DFT results

- LiTiSCl3 (space group P-3): rev-vdW-DF2 volume 20 Å³ per atom
- rock-salt ScAs, spin-unpolarized: r²SCAN volume 21 Å³ per atom [experiment: ScAs (Fm-3m): volume = 20.39 Å³/atom (diffraction)]
- monoclinic WO₃(N₂O₄) (space group P2₁): r²SCAN+rVV10 volume 13 Å³ per atom
- monoclinic ScAl₃O₆ (space group P2₁/c): r²SCAN volume 10 Å³ per atom
- monoclinic Bi₄O₂(SO₄)S₃ (space group C2): r²SCAN+rVV10 volume 17 Å³ per atom
- monoclinic TiIn₂Ge (space group P2₁/c): r²SCAN volume 22 Å³ per atom
- orthorhombic MnFe₁₁B₆ (space group Fmm2): r²SCAN volume 9 Å³ per atom
- monoclinic NbO₂ (space group C2/m): r²SCAN volume 11 Å³ per atom [experiment: NbO2 (I41/a): volume = 11.71 Å³/atom (diffraction)]
- triclinic Cu₂SiO₅ (space group P-1): r²SCAN volume 13 Å³ per atom
- monoclinic GeSe₃ (space group P2₁/c): r²SCAN+rVV10 volume 31 Å³ per atom
- trigonal Ge₃WN₆ (space group P3m1): r²SCAN volume 12 Å³ per atom
- tetragonal Mn₃InAl₅ (space group P4/nmm): r²SCAN volume 16 Å³ per atom
- triclinic MnTaNb₂S₆ (space group P1): r²SCAN+rVV10 volume 19 Å³ per atom
- tetragonal ordered Hg₀.₅Zn₀.₅Te (space group P-4m2): r²SCAN volume 32 Å³ per atom
- monoclinic Be₃Al₆GeSi₂N₁₂ (space group Pc): r²SCAN volume 10 Å³ per atom
- triclinic Ta₂WO₇ (space group P-1): r²SCAN+rVV10 volume 12 Å³ per atom
- triclinic PmScSiO₅ (space group P-1): r²SCAN volume 13 Å³ per atom
- monoclinic Sr₂ZnO₂(SeO₄) (space group P2₁/c): r²SCAN volume 15 Å³ per atom
- orthorhombic Mn₂CoB₄ (space group Pmmm): r²SCAN volume 8 Å³ per atom
- rhombohedral Ni₂ScNbO₆ (space group R3): r²SCAN+U volume 11 Å³ per atom
- monoclinic Zr₂RuO₆ (space group P2₁/c): r²SCAN volume 11 Å³ per atom
- orthorhombic LaInGa₂O₆ (space group Pmc2₁): r²SCAN volume 11 Å³ per atom
- tetragonal MnFe₂Pd (space group I-4m2): r²SCAN volume 13 Å³ per atom
- monoclinic BaBe₄O₅ (space group C2): r²SCAN volume 10 Å³ per atom
- triclinic VSbF₈ (space group P-1): r²SCAN+U volume 15 Å³ per atom
- monoclinic Y₂MgO₄ (space group C2/m): r²SCAN volume 13 Å³ per atom
- Nb15Al3Sn2 (space group R32): r²SCAN volume 18 Å³ per atom
- orthorhombic PbMg₂O₄ (space group Pmma): r²SCAN volume 12 Å³ per atom
- monoclinic HfRuTaO₇ (space group P2₁/c): r²SCAN+rVV10 volume 11 Å³ per atom
- monoclinic Cu₂SnPS₄F (space group P2₁), spin-unpolarized: r²SCAN+rVV10 volume 19 Å³ per atom
- orthorhombic Ca₃Zn₂O₅ (space group Cmc2₁): r²SCAN volume 13 Å³ per atom
- Ca2TeBr2 (space group P-3m1): r²SCAN+rVV10 volume 32 Å³ per atom